* ordered Cd0.125Zn0.875S0.75Te0.25 [P3m1, No. 156], V_S[0] defect (site 3 of 6), supercell of 48 atoms: r2SCAN theoretical widest gap near the Fermi level 0.867 eV, theoretical gap between filled and empty levels 0.867 eV
* ordered Hf0.8Ti0.2S2 [P-3m1, No. 164], Nb_Ti defect, 1/4 substitution: vdW-DF2 (remark: doubtful) theoretical widest gap near the Fermi level 0.267 eV
* NiO [R-3m, No. 166]: HSE06 theoretical widest gap near the Fermi level 4.633 eV, theoretical gap between filled and empty levels 4.633 eV, largest spin moment on one atom 1.688 μB [measured: band gap 4.0 eV (powder, O K-edge x-ray emission and absorption), ordered moment 1.8 μB (NaCl type, rhombohedrally distorted, for Ni)]
* wurtz-stannite MgCu2SiS4: ωB97X theoretical widest gap near the Fermi level 7.858 eV, theoretical gap between filled and empty levels 7.858 eV [measured: band gap 3.2 eV (orthorhombic)]
* ordered Cs0.5Rb0.5NaS [P4mm, No. 99]: r2SCAN+D4 theoretical widest gap near the Fermi level 3.002 eV, theoretical gap between filled and empty levels 3.002 eV
* B-type Y2O3, Ba_Y defect (site 2 of 3), 1/12 substitution: r2SCAN theoretical widest gap near the Fermi level 3.784 eV, theoretical gap between filled and empty levels 0.589 eV [measured: undoped Y2O3 (Ia-3): band gap 5.6 eV (approximate)]
* La3Au3Sb4 [I-43d, No. 220]: DD-r2SCANH theoretical widest gap near the Fermi level 0.970 eV, theoretical gap between filled and empty levels 0.970 eV [measured: band gap 0.15 eV (polycrystal, optical reflectivity)]
* chalcopyrite CdSiP2: TM theoretical widest gap near the Fermi level 1.333 eV, theoretical gap between filled and empty levels 1.333 eV [measured: band gap 2.2 eV]
* half-Heusler TiPtGe: HSE06 theoretical widest gap near the Fermi level 1.644 eV, theoretical gap between filled and empty levels 1.644 eV
* Hf2Pt2InSb [Fdd2, No. 43], Li_i[0] defect, supercell of 24 atoms: PBEsol theoretical widest gap near the Fermi level 0.931 eV, theoretical gap between filled and empty levels 0.000 eV
* Rb4Au2O [C2/m], neutral Au vacancy, 35-atom cell: HSE06 theoretical widest gap near the Fermi level 1.450 eV, theoretical gap between filled and empty levels 0.000 eV
* InAs [P42/mnm], neutral In vacancy, 32-atom cell: HSE06 theoretical widest gap near the Fermi level 0.477 eV, theoretical gap between filled and empty levels 0.000 eV [measured: undoped InAs (sphalerite, F-43m): band gap 0.36 eV (at Γ)]